First-principles data

Task: estimate the HSE06@PBE result for RbCl (Pm-3m) (+1.2% biaxial strain in the (110) plane).
Answer: calculated minimum direct band gap 6.435 eV
As measured, unstrained RbCl (Fm-3m) has a band gap of 8.5 eV.

Task: estimate the PBEsol result for rock salt GeSe.
Answer: Hill shear modulus 50.16 GPa, modulus of elasticity (Hill average) 120.7 GPa, C<sub>11</sub> 190.2 GPa, C<sub>12</sub> 6.46 GPa, C<sub>44</sub> 32.63 GPa and Poisson's ratio (Hill) 0.203

Task: estimate the PBEsol result for K2TaNbO6 (Amm2) (-0.75% biaxial strain in the (001) plane).
Answer: elastic strain energy 2.030 meV/atom and average in-plane stress (σ<sub>xx</sub> + σ<sub>yy</sub>)/2 (tensile > 0) -3.167 GPa

Task: estimate the r2SCAN result for NaMgBO3 (C2/c).
Answer: unit cell dimension a 4.994 Å, b 8.800 Å, c-axis lattice parameter 5.496 Å, ρ 2.968 g cm⁻³, nearest-neighbor distance averaged over all atoms 1.679 Å and lattice angle β of the conventional cell 100.5 deg
Measurements on NaMgBO3 (C2/c) find a = 5.013, b = 8.801, c = 5.528 Å (295 K, powder X-ray diffraction, on the paper's own axes).

Task: estimate the PBEsol result for Sb<sub>2</sub>Ga<sub>2</sub>PAs<sub>3</sub> (Cm).
Answer: ρ 5.614 g cm⁻³, nearest-neighbor distance averaged over all atoms 2.507 Å, unit cell dimension a 15.37 Å, b 3.987 Å, c-axis lattice parameter 6.903 Å and lattice angle β of the conventional cell 116.7 deg

Q: What does PET-MAD-S 1.6 (machine-learned potential) give for SnSiO<sub>4</sub> (Pnc2)?
A: The volume is 10 Å3/atom.

Q: What does SevenNet-l3i5+D3(BJ) (machine-learned potential) give for ScInAl<sub>2</sub>N<sub>4</sub> (Pm) (+1.5% biaxial (100) strain at constant perpendicular cell length)?
A: The elastic strain energy is 6.989 meV/atom and the average in-plane stress (σ<sub>xx</sub> + σ<sub>yy</sub>)/2 (tensile > 0) is 5.813 GPa.

Task: estimate the r2SCAN+rVV10 result for PdSeS (P2<sub>1</sub>/c) (-1% [001] uniaxial strain).
Answer: elastic strain energy 0.161 meV/atom and uniaxial stress (+ tensile, − compressive) -0.255 GPa

Q: What does HSE06@PBE give for CdMg<sub>3</sub>O<sub>4</sub> (P3m1) (+5.4% shear deformation between [0001] and [11-20])?
A: The calculated minimum direct band gap is 2.559 eV.

Task: estimate the PBE result for cubic perovskite KNbO<sub>3</sub>.
Answer: unit cell dimension a 4.026 Å, ρ 4.582 g cm⁻³ and nearest-neighbor distance averaged over all atoms 2.180 Å
In the lab, it shows a = 4.007 Å (perovskite, single lattice constant given, cubic cell implied) and a density of 4.634 g/cm³ (cubic perovskite, calculated from crystal structure).

Task: estimate the PBE result for CoCrGe<sub>2</sub> (P2<sub>1</sub>) (ε = -3% along [001], all other strain components zero).
Answer: density of states within about 0.2 eV of the Fermi energy 0.720 states/eV per atom, spin polarization near E<sub>F</sub> -16.15 %, largest on-site spin moment 0.799 Bohr magnetons, elastic strain energy 10.02 meV/atom and uniaxial stress (+ tensile, − compressive) -8.418 GPa

Task: estimate the revPBE result for gamma-Si3N4 (Fd-3m) (remark: doubtful: it includes the strain energy of another functional's geometry).
Answer: total-energy difference E − E_P31c 155.3 meV/atom